Calculated properties

1. La2Au4Ag3 (Fmmm, No. 69): HSE06 calculated bandgap energy 0.00 eV
2. TiNb4 (110) (C2/m, No. 12), 13.0 Å thick film: HSE06 calculated bandgap energy 0.00 eV
3. calcium metavanadate (001) (C2/c, No. 15), 11.1 Å thick film: HSE06 calculated bandgap energy 4.26 eV
4. LiAgCuTaTe4 (P222, No. 16): LDA calculated bandgap energy 0.88 eV
5. BaSr2FeO5 (010) (Immm, No. 71), 11.7 Å thick film: HSE06 calculated bandgap energy 0.00 eV
6. Ni3GaC (R-3m, No. 166): HSE06 calculated bandgap energy 0.00 eV
7. In4Sn4BiSb3 (P-43m, No. 215): HSE06 calculated bandgap energy 0.00 eV
8. VPd11 (Cmmm), (010) surface, 17.4 Å film: r2SCAN+SOC calculated bandgap energy 0.00 eV
9. ytterbium oxysulfide (P-3m1, No. 164): M11 (remark: 4f levels left out) calculated bandgap energy 8.67 eV
10. MgZn4Se5 (I-4): HSEsol calculated bandgap energy 2.44 eV
11. Ca2AsI (R-3m, No. 166): GW (G0W0 from r2SCAN) calculated bandgap energy 2.75 eV
12. cesium hexafluoroaurate (11-20) (R-3, No. 148), 4.0 Å thick film: HISS calculated bandgap energy 5.49 eV
13. Ru2Pt2NiAl5 (110) (P4/mmm, No. 123), 6.4 Å thick film: r2SCAN calculated bandgap energy 0.00 eV
14. RhPt3 (R-3m, No. 166): r2SCAN+SOC calculated bandgap energy 0.00 eV
15. ordered Zn0.5Cd0.5SiAs2 (I-4, No. 82): HSE06 calculated bandgap energy 1.71 eV
16. ordered Cd0.5Zn0.5S (110) (I-42d, No. 122), 4.0 Å thick film: HSE06 calculated bandgap energy 3.46 eV
17. Sb2SeTe2 (P-1, No. 2): HSE06+D3 calculated bandgap energy 0.42 eV; vs experiment: Sb2SeTe2 (alloy, R-3m): band gap = 0.38 eV (4.2 K, infrared transmission)
18. Hf4NO (110) (P21/c, No. 14), 9.3 Å thick film: HISS calculated bandgap energy 0.00 eV
19. Ba3MoO6 (010) (C2/m, No. 12), 6.0 Å thick film: HISS calculated bandgap energy 4.14 eV
20. Pd2Ag7 (10-10) (P-31m, No. 162), 8.5 Å thick film: HSE06 calculated bandgap energy 0.00 eV
21. arsenopyrite-type rhodium diphosphide (P21/c, No. 14): optB88-vdW calculated bandgap energy 0.49 eV; vs experiment: optical gap = 1.0 eV (powder, 298 K, approximate, diffuse reflectance)
22. Ti2Pd2GaBi (110) (I-42d, No. 122), 8.6 Å thick film: HSE03 calculated bandgap energy 0.25 eV
23. CsSnSe3 (P-1, No. 2): r2SCAN calculated bandgap energy 1.50 eV
24. NbMoGe4 (C2/m), (100) surface, 12.5 Å film: HSE06 calculated bandgap energy 0.00 eV
25. Sc2ZrAl6 (P6/mmm), (10-10) surface, 19.9 Å film: HSE06 calculated bandgap energy 0.00 eV
26. HfTiTaPd (P4mm, No. 99): WC calculated bandgap energy 0.00 eV
27. Co2ZnAl3 (P4/mmm), (101) surface, 5.5 Å film: PBEsol calculated bandgap energy 0.00 eV
28. CuBiO3 (100) (Pnma, No. 62), 6.6 Å thick film: HISS (remark: doubtful) calculated bandgap energy 0.34 eV
29. Mg3Ir2RhIn3 (P-62m), (10-10) surface, 13.2 Å film: LDA calculated bandgap energy 0.00 eV
30. MnPd4 (001) (I4/m, No. 87), 3.9 Å thick film: HSE06 (remark: not the ground state) calculated bandgap energy 0.00 eV
31. ordered Hf0.5Ti0.5N (P-3m1, No. 164): r2SCAN calculated bandgap energy 0.00 eV
32. CuIrS2, (11-20) film, thickness ≈ 14 Å, indices referred to the ordered cell, Ti substituted for the outermost Ir: PBEsol calculated bandgap energy 0.00 eV